Ag2S3Si in P21/c | HSE06 | calculated band gap: 2.52 eV
stannite Cu2ZnSiTe4 in I-42m | HSE06 | calculated band gap: 1.04 eV; vs measured: band gap 1.47 eV (tetragonal)
alpha-lithium oxide | HSE06 | calculated band gap: 6.67 eV; vs measured: band gap 8.0 eV
CaGeN in P4/nmm | r2SCAN+rVV10 | calculated band gap: 0.00 eV
BaHgS2 in Pmc21 | an optimally tuned hybrid with spin-orbit coupling | calculated band gap: 2.35 eV
orthorhombic calcium chloride in Pnnm | HSE06 | calculated band gap: 7.03 eV; vs measured: band gap 10.5 eV (single crystal, XPS and quantum yield)
RbPb2F5 in I4/mcm | HSE06 | calculated band gap: 5.23 eV
antifluorite magnesium germanide | r2SCAN0 | calculated band gap: 1.28 eV; vs measured: band gap 0.55 eV (polycrystal, thermal gap, extrapolated to 0 K)
Ba2InSbO6 in Fm-3m | r2SCANh | calculated band gap: 2.64 eV
Ge2SeS in P21/m | G0W0 with spin-orbit coupling | calculated band gap: 1.71 eV; vs measured: Ge2SeS (alloy, Pnma): band gap 1.28 eV (optical absorption)
HgNa2Se2 in I4/mmm | HSE06 | calculated band gap: 1.96 eV
NiP2Th2 in P63/mmc | r²SCAN | calculated band gap: 0.00 eV
Cs2SnO2 in P-1 | DD-r2SCANH with spin-orbit coupling | calculated band gap: 3.31 eV
Y3RuIn in Pm-3m | r²SCAN | calculated band gap: 0.00 eV
BaF5In in C2/c | HSE06 | calculated band gap: 6.73 eV
O3SrZn2 in Immm | HSE06 | calculated band gap: 2.99 eV
rock-salt aluminum antimonide in Fm-3m | r2SCAN+rVV10 | calculated band gap: 0.00 eV; vs measured: AlSb (F-43m): band gap 1.6 eV (300 K)
BaI3K in R3c | HSE06 | calculated band gap: 5.14 eV
Pm4Si3 in I-43d | HSE06 (remark: 4f levels left out) | calculated band gap: 0.00 eV
Ir3Si in I4/mcm | r²SCAN | calculated band gap: 0.00 eV
cesium hydrogen monofluorophosphate in P-1 | HSE06 | calculated band gap: 7.16 eV
Eu3InO in Pm-3m | r²SCAN | calculated band gap: 0.00 eV
K2P2S6 in Immm | HSE06 | calculated band gap: 2.72 eV
PS2 in P21 | HSE06 | calculated band gap: 2.37 eV